First-principles data

| compound | space group | functional | atomic volume [Å³/atom] | observed |
|---|---|---|---|---|
| orthorhombic Cd2SnO4 | - | vdW-DF3-opt2 | 12.8 | volume = 12.51 Å³/atom (diffraction) |
| cubic GdB6 | Pm-3m | PBEsol, at 300 K with vibrations, on the crystal relaxed again in that | 9.9 | volume = 9.93 Å³/atom (diffraction) |